First-principles data

* SiGe7 (P-4m2): HSE06 calculated direct band gap 1.043 eV
* K2GeClBr5 (I4mm): PBEsol calculated direct band gap 0.591 eV
* potassium bismuth titanium oxide KBiTi2O6 (#146): PBEsol+U calculated direct band gap 2.898 eV; vs lab value: K0.5Bi0.5TiO3 (alloy, P4mm): optical gap = 3.01 eV (ceramic, direct-gap Tauc plot, UV-visible Tauc plot)
* LiAuBr2 (R-3m): r2SCAN calculated direct band gap 3.137 eV
* C4H20Cl6Ir2O6 (#2), under 2 GPa: HSE06+D3 calculated direct band gap 3.827 eV
* lithium aluminum selenide LiAlSe2 (#122): HSEsol calculated direct band gap 3.803 eV, orientationally averaged effective hole mass (harmonic average) 0.544 m_e; vs lab value: LiAlSe2 (Pna21): band gap = 3.6 eV (powder, optical band gap)
* CBr2Se4 (#33): DSH calculated direct band gap 3.101 eV
* monoclinic GeAs: SCAN+rVV10 calculated direct band gap 0.504 eV; vs lab value: band gap = 0.8 eV (monoclinic layered, single crystal, 77 K, scanning tunnelling spectroscopy)